DFT results

DFT-r2SCAN predicts that Ba3S2Se (space group P-3m1) has a unit-cell edge length a of 4.592 Å, a c lattice constant of 11.26 Å, a crystallographic density Dx of 4.485 g/cc and a mean NN distance of 3.236 Å.
DFT-r2SCAN predicts that As1 Mg1 Na1 O4 (space group I-4) has a unit-cell edge length a of 5.243 Å, a c lattice constant of 7.700 Å, a crystallographic density Dx of 2.922 g/cc, a mean NN distance of 1.820 Å, a minimum first-shell distance around Na of 2.348 Å and a longest Na bond length in the first coordination shell of 2.348 Å.
In the lab, HfGe2 (Cmcm) shows a = 3.793 Å (polycrystal, powder X-ray diffraction, on the paper's own axes). DFT-r2SCAN predicts that ZrSi2-type hafnium digermanide (-3% biaxial strain in the (010) plane) has a unit-cell edge length a of 3.671 Å, a length of lattice vector b of 15.46 Å, a c lattice constant of 3.642 Å, a crystallographic density Dx of 10.41 g/cc, a mean NN distance of 2.610 Å and a minimum first-shell distance around Ge of 2.540 Å.
Experimentally, unstrained BiVO4 (pucherite, Pbcn) has a density of 6.57 g/cm³. Experimentally, unstrained BiVO4 (tetragonal scheelite type, I41/a) has a = 5.147, c = 11.722 Å. DFT-r2SCAN predicts that tetragonal scheelite BiVO4 (space group I41/a) (+2% biaxial strain in the (001) plane) has a unit-cell edge length a of 5.224 Å, a c lattice constant of 11.38 Å, a crystallographic density Dx of 6.930 g/cc, a mean NN distance of 1.850 Å, a minimum first-shell distance around O of 1.729 Å and a longest O bond length in the first coordination shell of 1.729 Å.
DFT-r2SCAN gives Ag1 Al3 Ti2 (space group Cmmm) (-1.5% biaxial strain in the (010) plane) a unit-cell edge length a of 3.894 Å, a length of lattice vector b of 12.55 Å, a c lattice constant of 3.863 Å, a crystallographic density Dx of 5.005 g/cc, a mean NN distance of 2.743 Å and a minimum first-shell distance around Ag of 2.743 Å.
Measurements on unstrained CrSi2 (P6222) find a density of 4.978 g/cm³ (X-ray). DFT-HSE06 gives chromium disilicide (space group Fddd) (+1% biaxial strain in the (001) plane) a unit-cell edge length a of 4.367 Å, a length of lattice vector b of 7.612 Å, a c lattice constant of 8.327 Å, a crystallographic density Dx of 5.191 g/cc, a mean NN distance of 2.432 Å and a minimum first-shell distance around Si of 2.432 Å.
DFT-r2SCAN gives NaSrRhF6 (space group P312) a unit-cell edge length a of 5.508 Å, a c lattice constant of 5.163 Å, a crystallographic density Dx of 4.009 g/cc and a mean NN distance of 2.065 Å.
DFT-r2SCAN gives Co4 Mo1 Ti5 (space group P4/mmm) (+1.5% biaxial strain in the (110) plane) a unit-cell edge length a of 3.028 Å, a c lattice constant of 14.87 Å, a crystallographic density Dx of 6.955 g/cc, a mean NN distance of 2.561 Å, a minimum first-shell distance around Co of 2.516 Å and a longest Co bond length in the first coordination shell of 3.166 Å.
DFT-HSE06 gives Al1 Ga1 In2 P3 Sb1 (space group Cm) a unit-cell edge length a of 8.290 Å, a length of lattice vector b of 8.218 Å, a c lattice constant of 5.872 Å, a crystallographic density Dx of 4.492 g/cc, a mean NN distance of 2.474 Å and a β angle of the conventional unit cell of 90.06 °.
DFT-r2SCAN predicts that TiNb2AlC2 (space group P3m1) has a unit-cell edge length a of 3.111 Å, a c lattice constant of 18.86 Å, a crystallographic density Dx of 5.981 g/cc and a mean NN distance of 2.275 Å.
DFT-HSE06 predicts that Ca1 O8 Te1 Zr2 (space group Cmmm) (+1.5% biaxial strain in the (001) plane) has a unit-cell edge length a of 6.844 Å, a length of lattice vector b of 6.979 Å, a c lattice constant of 6.526 Å, a crystallographic density Dx of 5.094 g/cc, a mean NN distance of 1.989 Å and a minimum first-shell distance around Te of 1.914 Å.
DFT-r2SCAN gives Br1 F2 Na1 (space group P6₃/mmc) a unit-cell edge length a of 3.765 Å, a c lattice constant of 11.78 Å, a crystallographic density Dx of 3.235 g/cc and a mean NN distance of 2.088 Å.